DFT results

ordered Sn0.5Si0.5O2 (Pc, No. 7), (001)-plane biaxial strain: +2%, cell clamped out of plane by HSE06@PBE => theoretical direct gap E_g,dir 4.327 eV
Tl3NbSe4 (I-43m, No. 217) by GW (G0W0 from PBE) => theoretical direct gap E_g,dir 2.586 eV
Y2In2AlN5 (Imm2, No. 44) by HSE06@PBE => theoretical direct gap E_g,dir 2.435 eV
wurtzite CdTe (P63mc), +2% biaxial strain in the (11-20) plane, other dimensions held by PBE => theoretical direct gap E_g,dir 0.662 eV [lab value: CdTe (P63mc): band gap = 1.47 eV (film, UV-Vis absorption)]
beta-SiBr4, at 1 GPa by r2SCAN => theoretical direct gap E_g,dir 4.589 eV
KF (Fm-3m) by GW (G0W0 from LDA) => theoretical direct gap E_g,dir 10.18 eV [lab value: band gap = 11.0 eV (rock-salt, approximate)]
double perovskite Ba2YNbO6 by GW (G0W0 from PBE) => theoretical direct gap E_g,dir 4.507 eV [lab value: band gap = 3.8 eV (powder, diffuse reflectance)]
HfWO5 (I4mm), at 4.5 GPa by PW91 => theoretical direct gap E_g,dir 1.637 eV
NaLaTi2O6 (P4/mmm) by HSE06 => theoretical direct gap E_g,dir 3.618 eV
ordered W0.75Mo0.25S2 (P-6m2, No. 187), (0001)-plane biaxial strain: -4.5%, cell clamped out of plane by vdW-DF-cx => theoretical direct gap E_g,dir 1.898 eV [lab value: W0.75Mo0.25S2 (alloy, P63/mmc): optical gap = 1.9 eV (1 layer, reflectance contrast at room temperature)]
γ-LiAlO2 by HSE06@PBE => theoretical direct gap E_g,dir 6.442 eV
TiO2 (P3_221, No. 154) by rev-vdW-DF2 => theoretical direct gap E_g,dir 3.551 eV [lab value: TiO2 (anatase, I41/amd): smallest direct gap = 3.5 eV]
AlN (P6_3/mmc, No. 194) by GW (G0W0 from PBE) => theoretical direct gap E_g,dir 6.538 eV [lab value: AlN (F-43m): smallest direct gap = 5.93 eV (film, spectroscopic ellipsometry)]
SnWO5 (Pm) by r2SCAN => theoretical direct gap E_g,dir 1.345 eV
Ti2N2O (Cmc2_1, No. 36), -1% uniaxial strain parallel to [100] by HSE03 => theoretical direct gap E_g,dir 3.089 eV
defect chalcopyrite CdAl2Te4, under uniaxial strain of +2% in the [100] direction, other dimensions fixed by PBE0@PBE => theoretical direct gap E_g,dir 2.873 eV
ZnSiO3 (Ibam, No. 72), +0.75% uniaxial strain parallel to [100] by HSE06@PBE => theoretical direct gap E_g,dir 5.613 eV
Ag2InScO4 (P-3m1, No. 164), under biaxial strain of +2% in the (0001) plane by GW (G0W0 from PBE) => theoretical direct gap E_g,dir 2.689 eV
BaSnF4 (P2_1, No. 4) by HSEsol => theoretical direct gap E_g,dir 5.311 eV
GeHf2N4 (P2_1/m, No. 11) by HSE06@PBE => theoretical direct gap E_g,dir 2.722 eV
cubic CsPbBr3, (111)-plane biaxial strain: +2%, cell clamped out of plane by AM05 => theoretical direct gap E_g,dir 1.747 eV
BaSrZr2O6 (Amm2, No. 38), under biaxial strain of -1% in the (001) plane by AM05 => theoretical direct gap E_g,dir 3.394 eV
ordered MgS0.2Te0.8 (R3m, No. 160) by LDA => theoretical direct gap E_g,dir 1.611 eV
Al3P2As (Imm2, No. 44) by HSE06@PBE => theoretical direct gap E_g,dir 2.260 eV